Simulation summary

| compound | space group | expt. | method | result |
|---|---|---|---|---|
| tetragonal AgZn₂InS₄ | I4̄2m | - | DFT-r2SCAN | Vzz(Ag) -1.23 ×10²¹ V/m²; EFG asymmetry (Ag) 0.00; Vzz(Zn) 1.49 ×10²¹ V/m²; EFG asymmetry (Zn) 0.00; modulus of the zinc nuclear quadrupole coupling e²Qq/h 4.39 MHz; highest NQR transition frequency for Zn 1.32 MHz |
| C7H6BFO3 | P-1 | - | r2SCAN+rVV10 shifted to the HSE06 gap | n(589 nm) at 17° from the a axis 1.51; real part of the refractive index at 589 nm with the electric field 23° off the b axis 1.89; n(589 nm) at 12° from c 2.08 |
| Cs2RhOCl5 | Cmcm | - | r2SCAN+rVV10 | magnetization M 0.00 μ_B/atom |
| tetragonal BiPuO₄ | I4₁/amd | - | DFT-r2SCAN | average volume per atom 13.2 A^3/atom |
| monoclinic La₂Fe₂O₅S₂ | C2/m | - | DFT-r2SCAN | conduction-band effective mass 0.98 m_e |
| tetragonal CoCrGeO₆ | P4₂nm | - | r2SCAN+U | compression modulus 253 GPa |
| rhombohedral Ti₃Nb₂Ga₂ | R3̄m | - | DFT-r2SCAN | intraband plasma frequency 2.84 eV; √⟨v_F²⟩ 2.24 ×10⁵ m/s; resistivity–mean free path product (ρλ) 15.0 ×10⁻¹⁶ Ω m²; lowest free-carrier plasma energy 2.61 eV; max. plasma freq. 3.24 eV; best-axis ρλ 11.9 ×10⁻¹⁶ Ω m² |
| K3DyV2O8 | P-3m1 | - | DFT-r2SCAN | ab-plane hole mass 3.3 m_e; hole effective mass along the c axis 3.7 m_e |
| γ''-NbNi3 | I4/mmm | volume 12.14 Å³/atom (diffraction) | DFT-r2SCAN | average volume per atom 12.1 A^3/atom |
| monoclinic TlHg₅Cl₁₁ | C2/m | - | r2SCAN+rVV10 | Vzz(Tl) -9.97 ×10²¹ V/m²; EFG asymmetry (Tl) 0.43 |
| orthorhombic Ni₆CuB₂ | Immm | - | DFT-r2SCAN | 3d-projected electron count per Ni site in the occupied bands 8.8; occupied Ni 3d band centre relative to EF -2.02 eV; 3d-projected electron count per Cu site in the occupied bands 9.7; occupied Cu 3d band centre relative to EF -3.10 eV; 2p-projected electron count per B site in the occupied bands 2.8; occupied B 2p band centre relative to EF -5.20 eV |
| orthorhombic Pt₃Ga₂Sb | Cmcm | - | DFT-r2SCAN | real part ε1 of the complex permittivity for 633 nm light -7.1; imaginary permittivity ε″ at 633 nm 11 |
| orthorhombic ZrNiCd | Cmcm | - | DFT-r2SCAN | width of the hyperbolic frequency range 0.00 eV; ⟨ε2^inter⟩ (800–2500 nm) 33 |
| monoclinic AgTiVO₅ | C2/c | - | DFT-r2SCAN | mean Bader basin volume V_Bader of Ag 18.2 Å^3; mean Bader basin volume V_Bader of Ti 6.9 Å^3; mean Bader basin volume V_Bader of V 7.4 Å^3; mean Bader basin volume V_Bader of O 13.6 Å^3 |
| triclinic La₂Y₃Co | P1̄ | - | DFT-r2SCAN | mean Bader basin volume V_Bader of La 36.7 Å^3; mean Bader basin volume V_Bader of Y 26.1 Å^3; mean Bader basin volume V_Bader of Co 32.9 Å^3 |
| La3Ni2PtSn3 | P-62m | - | DFT-r2SCAN | unscreened Drude plasma energy 1.99 eV; lowest principal unscreened plasma frequency 1.52 eV; lowest plasmon energy 13.40 eV; αs (opaque sample) 46 %; T_lum (film thickness 10 nm) 20 %; width of the hyperbolic frequency range 0.00 eV |